Calculated properties

Crystal & Space group & Case & Method & Remark & Result & observed \\
\hline
Ba$_{3}$Pd$_{3}$Zn$_{3}$AlSi$_{2}$ & #8 & - & r2SCAN & without LO-TO splitting & highest Γ-point phonon frequency 325 cm^-1 & - \\
AlPbP & #156 & - & r2SCAN & - & enthalpy of formation -0.3 eV atom⁻¹ & - \\
SiSn & #156 & +1.2% biaxial strain in the (10-10) plane & PBEsol & - & cell volume per atom 27 A^3/atom & - \\
Cd$_{4}$Hg$_{2}$Se$_{2}$TeS$_{3}$ & #5 & - & r2SCAN & - & cell volume per atom 28 A^3/atom & - \\
LaNi$_{2}$P$_{2}$ & #139 & at 5 GPa & optB88-vdW & - & cell volume per atom 15 A^3/atom & LaNi2P2 (I4/mmm) at ambient pressure: volume = 15.47 Å³/atom (diffraction) \\
Zr$_{2}$Pt$_{2}$Se$_{7}$Te & #156 & - & PBEsol+SOC & - & mean density of states in a window of roughly ±0.4 eV centred on E$_{F}$ 0.279 states/eV per atom & - \\
K$_{2}$Ti$_{2}$O$_{5}$ & #12 & - & r2SCAN & without LO-TO splitting & highest Γ-point phonon frequency 908 cm^-1 & - \\
Cu$_{5}$Ga & #65 & - & PBEsol & - & cell volume per atom 12 A^3/atom & - \\
W$_{3}$MoRh$_{2}$ & #42 & - & r2SCAN+SOC & - & mean density of states in a window of roughly ±0.2 eV centred on E$_{F}$ 0.901 states/eV per atom & - \\
KTlIn$_{2}$Cl$_{4}$ & #10 & - & LDA & doubtful & m$_{e}$* 0.37 m_0 & - \\
Zn$_{5}$S$_{4}$Se & #44 & - & r2SCAN+rVV10 & doubtful: it includes the strain energy of another functional's geometry & enthalpy of formation -1.0 eV atom⁻¹ & - \\
WVPd$_{4}$ & #123 & - & PET-OMAD-S (machine-learned potential) & - & arithmetic mean of the Voigt and Reuss shear moduli 87.03 GPa; Hill-averaged Young's modulus 229.3 GPa; elastic constant C$_{11}$ 361.0 GPa; elastic constant C$_{12}$ 106.1 GPa; elastic constant C$_{13}$ 162.4 GPa; elastic constant C$_{33}$ 302.2 GPa & - \\
ScHfSnN & #186 & - & PBEsol & without LO-TO splitting & highest Γ-point phonon frequency 516 cm^-1 & - \\
Au$_{2}$HgSnSeTe$_{3}$ & #8 & - & PBEsol & - & enthalpy of formation -0.1 eV atom⁻¹ & - \\
scheelite-type PbWO4 & I41/a & started as C2/c & HSE06 & doubtful: it includes the strain energy of another functional's geometry & enthalpy of formation -1.9 eV atom⁻¹ & formation enthalpy = -1121 kJ/mol (298 K) \\
SrCaNb$_{2}$B$_{8}$ & #71 & - & HSE06 & - & computed energy gap 0.0 eV & - \\